First-principles data

monoclinic Cd$_3$Bi$_2$S$_2$Cl$_8$ [C2/m, No. 12] was studied in r2SCAN+D3(BJ), where its average of the 2 shortest interatomic distances from the Cd site equals 2.433 Å.
Within PBEsol, tetragonal Sr$_4$Hf$_3$O$_{10}$ [I4/mmm, No. 139] is found to have a calculated band-gap energy of 3.55 eV.
Al2ScInN4 [P2/m] was studied in r²SCAN, where its average of the 6 shortest interatomic distances from the Al site equals 2.084 Å.
Within LDA, rhombohedral V$_4$ZrCN$_4$ [R3m, No. 160] (pressure: 7.5 GPa) is found to have a calculated band-gap energy of 0.00 eV.
MgCd2SnO4 [Amm2] (+1% uniaxial strain along [010]) was studied in r2SCAN+D3(BJ), where its d$_{max}$ from Mg to its first coordination shell equals 2.036 Å and its average Poisson strain equals -0.279 %.
Within PBEsol, Ga4PAs2Sb [I-42m] is found to have a lowest zone-centre optic mode frequency (negative when imaginary) of 69.01 1/cm.
Within HSE06, trigonal SrCd$_2$P$_2$ [P-3m1, No. 164] is found to have a calculated band-gap energy of 1.66 eV. As measured, it has a band gap of 1.29 eV (a direct gap, at 298 K, by photoluminescence, on a powder).
Within r²SCAN, tetragonal Co$_3$Pt$_2$Si$_{10}$ [I4/mmm, No. 139] ((100) biaxial strain, ε = -0.5%) is found to have an average DOS within approximately ±0.4 eV of the Fermi level of 0.214 states/eV per atom, an E$_{strain}$ of 0.745 meV per atom and an avg. in-plane stress (+ = tension) of -1.633 GPa.
Within PET-OMat-S (machine-learned potential), trigonal Ga$_5$InP$_6$ [P3m1, No. 156] is found to have a VRH shear modulus G of 44.43 GPa, a Young's modulus (Voigt–Reuss–Hill average) of 110.5 GPa, an elastic stiffness c11 of 136.8 GPa, an elastic stiffness c12 of 42.14 GPa, an elastic stiffness c13 of 34.12 GPa and an elastic stiffness c33 of 152.8 GPa.
Within PBEsol, Nb2C [Fd-3m] (remark: doubtful: the cell is unstable against strain in DFT) is found to have an elastic stiffness c11 of 179.4 GPa, an elastic stiffness c12 of 243.5 GPa and an elastic stiffness c44 of 70.30 GPa.
omeiite (OsAs$_2$) ((010) biaxial strain, ε = +0.5%) was studied in PBEsol, where its mean atomic volume equals 17.0 Å³/atom. Experimentally, unstrained OsAs2 (Pnnm) has a volume of 16.82 Å³/atom (diffraction).
Within MACE-MPA-0 (machine-learned potential), Ta2MoSi6 [I4/mmm] is found to have a ΔH$_f$ of -0.45 eV/atom.
Within EAM (force field), gamma-TiCu [P4/nmm, No. 129] ((100) biaxial strain, ε = -0.5%) is found to have a mean atomic volume of 14.8 Å³/atom. Experimentally, unstrained TiCu (P4/nmm) has a volume of 14.22 Å³/atom (diffraction).
hexagonal WMoSe$_2$Te$_2$ [P-6m2, No. 187] ((0001) biaxial strain, ε = -1.5%) was studied in PBE+D3(BJ) (remark: doubtful), where its mean clamped-ion dielectric constant equals 17.01.
trigonal Ba$_2$TiCrO$_6$ [P3m1, No. 156] was studied in PBE+U, where its maximum local spin moment equals 2.610 μ_B.
trigonal Pd$_2$In$_2$Bi [P3m1, No. 156] was studied in PET-OMat-S (machine-learned potential) (remark: without LO-TO splitting), where its highest Γ-point phonon frequency equals 176 1/cm.